crystal, space group, case, functional, remark, result, observed
Rh5Au, "P4/mmm, No. 123", -, r²SCAN-L, doubtful: it includes the strain energy of another functional's geometry, formation energy from the elements 0.09 eV per atom, -
Ir3SiO8, "Immm, No. 71", at the lattice parameters of Ir3RuO8, PBEsol, -, theoretical band gap 0.00 eV, -
VMoCr2C2, "Pm, No. 6", -, rMS-RPBEl, -, formation energy from the elements -0.14 eV per atom, -
Ta2C, "Pnma, No. 62", -, SevenNet-l3i5 (machine-learned potential), -, formation energy from the elements -0.60 eV per atom, Ta2C (P-3m1): formation enthalpy = -202.92 kJ/mol (298 K)
Ga4Si2TeSe, I-4, at 2 GPa, HSE06, -, theoretical band gap 1.33 eV, -
FePt3, I4/mmm, -1.5% biaxial strain in the (001) plane, r²SCAN+SOC, -, magnetization M 1.02 μB/atom, "unstrained FePt3 (disordered fcc, Fm-3m): saturation moment per atom = 1 μB (disordered by cold working, low temperature)"
CI2Se4, "Pna21, No. 33", at a pressure of 2 GPa, r²SCAN+rVV10, -, mean atomic volume 26.8 Å3/atom, -
Ti2Au2C, "R-3m, No. 166", -, r2SCAN, -, lattice parameter a 3.076 angstrom; unit-cell edge length c 26.89 angstrom; crystallographic density D_x 11.34 g/cm^3; mean distance to the closest neighbouring atom 2.386 angstrom, -
ordered Sc4CNSe1.5S0.5, "C2/m, No. 12", "ε_biax = -4.5% in the (001) plane, all other strains zero", WC, -, average DOS within approximately ±0.4 eV of the Fermi level 0.251 states/eV per atom, -
Ba2SrY3Ag3Sn3, "Imm2, No. 44", (100) plane strained biaxially by -1%, r2SCAN, -, mean atomic volume 29.2 Å3/atom, -
A15 Ta3Sn, -, uniaxial strain ε = +3% along [111], PBEsol, -, mean atomic volume 18.3 Å3/atom, unstrained Ta3Sn (Pm-3n): volume = 18.36 Å³/atom (diffraction)
ordered Cd0.6Zn0.4Te, "Cm, No. 8", -, PET-OMat-S (machine-learned potential), -, formation energy from the elements -0.46 eV per atom, -
LiAgIn2Se4, "Fmm2, No. 42", -, HSE06, doubtful: it includes the strain energy of another functional's geometry, total energy with respect to the I-4-ordered phase 9.333 meV per atom, -
HfAu2, "I4/mmm, No. 139", at a pressure of 9 GPa, r2SCAN, without LO-TO splitting, highest phonon wavenumber at q = 0 (without LO–TO splitting) 161 cm^-1, -
In4AgAl3, "P4/mmm, No. 123", -, PBEsol, without LO-TO splitting, highest phonon wavenumber at q = 0 (without LO–TO splitting) 212 cm^-1, -
C34H26, P-1, at 1 GPa, DD-RSH-CAM, -, theoretical minimum direct band gap 3.314 eV, -
La2Pt2Pd2P3, "I-4m2, No. 119", -, PET-MAD-S 1.6 (machine-learned potential), without LO-TO splitting, highest phonon wavenumber at q = 0 (without LO–TO splitting) 337 cm^-1, -
As2S2Se, R3m, -1% biaxial strain in the (0001) plane, PBEsol+D3, -, hole effective mass (harmonic mean over directions) 0.437 m₀, -
Co2PdSe4, "P-1, No. 2", P-1 atomic arrangement, r2SCAN, -, formation energy from the elements -0.26 eV per atom, -
CaTiIrAl, "P4/nmm, No. 129", (110) plane strained biaxially by -0.5%, SCAN+rVV10, -, mean atomic volume 16.8 Å3/atom, -
Ti4Mo3, C2/m, +3% biaxial strain in the (100) plane, r2SCAN, "doubtful: the average over energy may be far from the value at the Fermi level itself, and can even change the other way", average DOS within approximately ±0.2 eV of the Fermi level 1.264 states/eV per atom, -
LiTaTe2, "P63/mmc, No. 194", -, WC, -, effective mass of electrons 0.41 m₀, -
SrMnAl6, P4/mmm, -, r2SCAN, -, average DOS within approximately ±0.2 eV of the Fermi level 0.363 states/eV per atom; spin polarisation near the Fermi level -16.00 %; maximum local spin moment 3.196 μ_B; atomic orbital magnetic moment (most magnetic element) 0.007 μ_B, -
Fe3Al2Si, "P-3m1, No. 164", "ε_biax = +2% in the (0001) plane, all other strains zero", r²SCAN+SOC, doubtful, magnetization M 0.18 μB/atom, -
Co2NiAl2, "R3m, No. 160", -, HSE12, -, theoretical band gap 0.00 eV, -
SiC, "Pnnm, No. 58", -, r2SCAN, -, isotropic shear modulus μ (Hill approximation) 175.1 GPa; Young's modulus (Voigt–Reuss–Hill average) 410.9 GPa; Hill-averaged Poisson ratio 0.173; longitudinal wave speed c_L in a polycrystal 12.01 km s⁻¹; isotropic aggregate V_S 7.546 km s⁻¹, "SiC (hexagonal, P63mc): Young's modulus = 448 GPa; SiC (phase not stated): Poisson's ratio = 0.17 (dense ceramic), longitudinal speed of sound = 11.73 km/s (ultrasonic), transverse speed of sound = 7485 m/s (ceramic); SiC (α (mainly 6H), P63mc): shear modulus = 183 GPa (ceramic, pressureless sintered with B, residual graphite, density 3.163 g/cm3, ultrasonic wave speeds)"
Ba2HfSnS6, "Pmn21, No. 31", -, M05-2X, -, theoretical band gap 4.71 eV, -
Al9Tl3N2, "P-3m1, No. 164", -, HSE06, -, lowest Γ-point phonon frequency excluding acoustic modes (imaginary reported as negative) -182.5 cm^-1, -
W2MoSe2Te4, "P3m1, No. 156", -, HISS, -, theoretical band gap 0.60 eV, -
VMnNi2, "I4/mmm, No. 139", -, OFR2, doubtful: it includes the strain energy of another functional's geometry, formation energy from the elements -0.20 eV per atom, -
PdNi5, P-62m, -, LDA (VWN), -, magnetization M 0.58 μB/atom, -
ordered TiCo2Ga0.5Al0.5, "P4/mmm, No. 123", "ordered, space group P4/mmm, 100% unlike pairs", r2SCAN, -, magnetization M 0.25 μB/atom, -